First-principles data

TiV2C3 (space group P-3m1) / r²SCAN / calculated band gap 0.0 eV
CsTe2O6 (space group R-3m, #166) / DD-r2SCANH with spin-orbit coupling / calculated band gap 1.9 eV; vs measured: band gap 1.36 eV (powder, diffuse reflectance)